Calculated properties

We ran B3LYP on monoclinic Ga2AlB2P5 [Cm] and found that its atomic volume is 17.1 Å3/atom.
We ran PBEsol on tetragonal BaCuAlSi2 [I-4m2] (-0.8% uniaxial strain along [001]) and found that its atomic volume is 19.2 Å3/atom.
When monoclinic C2H6Zn [P2_1/c] is calculated with PET-OMat-S+D3(BJ) (machine-learned potential), the atomic volume is 9.7 Å3/atom.
We ran PBEsol on tetragonal ordered SrSe0.8Te0.2 [I4/m] and found that its atomic volume is 31.0 Å3/atom.
When monoclinic SbNO [Cc] is calculated with PET-OMAD-S (machine-learned potential), the atomic volume is 20.3 Å3/atom.
We ran optB88-vdW on orthorhombic GaInNAs [Pmn2_1] (-3% biaxial strain in the (001) plane) and found that its atomic volume is 18.8 Å3/atom.
When trigonal HfNbSe2Te2 [P-3m1] is calculated with rVV10, the atomic volume is 26.8 Å3/atom.
When tetragonal Cs2AgF5 [P4/mmm] is calculated with PBEsol (remark: doubtful: it relaxed to a cell whose proportions differ from the given one's by over 8%), the atomic volume is 22.0 Å3/atom.
We ran PBEsol on monoclinic BeInAlSe2S2 [C2] and found that its atomic volume is 22.0 Å3/atom.
When TiPd (Pm-3m) is measured, the volume is 16.08 Å³/atom (diffraction). We ran LDA on B19 TiPd [Pmma] and found that its atomic volume is 14.7 Å3/atom.
When NiPd2Sn [P4/mmm] is calculated with PBEsol, the atomic volume is 14.7 Å3/atom.
When trigonal TaNb5S6 [P-31m] (+3% biaxial strain in the (0001) plane) is calculated with PBEsol, the atomic volume is 15.7 Å3/atom.
Measurements on Ta2C (P-3m1) find a volume of 13.77 Å³/atom (293 K, diffraction). When trigonal Ta2C [P-31m] is calculated with r2SCAN, the atomic volume is 13.8 Å3/atom.
In the lab, MgTe (P63mc) shows a volume of 32.42 Å³/atom (diffraction). When MgTe [P3m1] is calculated with PBEsol, the atomic volume is 33.4 Å3/atom.
When cubic Mg2GeSe4 [Fd-3m] (at 1.5 GPa) is calculated with r2SCAN+D3(BJ), the atomic volume is 22.2 Å3/atom.
When rhombohedral Mg2Cd4ZnTe7 [R3m] is calculated with r2SCAN, the atomic volume is 33.9 Å3/atom.
We ran PBEsol on tetragonal HfZrGe [P4/nmm] and found that its atomic volume is 19.2 Å3/atom.
We ran LDA on MgSnTe2 [R-3m] (at 2 GPa) and found that its atomic volume is 27.3 Å3/atom.
Experiment gives SiS2 (Ibam) a volume of 24.96 Å³/atom (diffraction). When orthorhombic SiS2 is calculated with r2SCAN+D4, the atomic volume is 24.5 Å3/atom.
We ran MS1 on tetragonal RbNaMg2P2 [P4mm] and found that its atomic volume is 25.4 Å3/atom.
Experimentally, Cu3AsS4 (Pmn21) has a volume of 18.37 Å³/atom (diffraction). We ran LDA on tetragonal Cu3AsS4 [I-42m] and found that its atomic volume is 17.4 Å3/atom.
We ran PET-MAD-S 1.6 (machine-learned potential) on rhombohedral NaZnSH [R-3m] and found that its atomic volume is 16.5 Å3/atom.
When trigonal Hf2TiIr9 [P-3m1] is calculated with PET-OMAD-S (machine-learned potential), the atomic volume is 14.8 Å3/atom.
We ran rigid-ion Morse (force field) on SnSiO4 [I-4] (remark: doubtful) and found that its atomic volume is 22.5 Å3/atom.